Computed values

Calculations on Ti₂CS (P6₃/mmc, hexagonal) with vdW-DF3-opt2 yield an E_form of -1.4 eV/atom.

Calculations on BaMnO3 (P63mc) with PBE+U yield an E_form of -2.4 eV/atom.

With vdW-DF3-opt2, we obtain for cubic Laves phase GdRh₂ an E_form of -0.7 eV/atom. Experimentally, it has a formation enthalpy of -196 kJ/mol (give or take 0.017, by direct synthesis calorimetry).

With revPBE, we obtain for ThMn12-type TiBe₁₂ an E_form of -0.1 eV/atom.

Calculations on LiCu₃TiS₄ (P4̄3m, cubic) with optB86b-vdW yield an E_form of -0.9 eV/atom.

With rev-vdW-DF2, we obtain for pyrochlore Y2Ti2O7 (Fd-3m) an E_form of -3.5 eV/atom. Measurements on it find a formation enthalpy of -3874 kJ/mol (298 K).

With PBE0, we obtain for fluorite-type AuGa₂ an E_form of -0.2 eV/atom.

Calculations on CdCl2-type CoCl₂ with r2SCANh yield an E_form of -1.2 eV/atom. In experiments on CoCl2 (R-3m), the formation enthalpy is -313 kJ/mol (298 K, assessed thermochemical data).

With DFT-HSE06, we obtain for Cd4As2I3 (Pa-3) an E_form of -0.5 eV/atom.

With BEEF-vdW, we obtain for RuO₂ (P4₂/mnm, tetragonal) an E_form of -1.0 eV/atom. Measurements on RuO2 (P42/mnm) find a formation enthalpy of -305 kJ/mol (tetragonal, 298 K).

Calculations on BN (F-43m) with rVV10 yield an E_form of -1.2 eV/atom. Experimentally, BN (F-43m) has a formation enthalpy of -266.9 kJ/mol, or -1.383 eV/atom (powder, 298.15 K, fluorine bomb calorimetry).

With revTPSS, we obtain for karrooite (MgTi₂O₅) (Cmcm, orthorhombic) an E_form of -3.0 eV/atom. Measurements on it find a formation enthalpy of -2509 kJ/mol (298 K, NIST-JANAF thermochemical tables).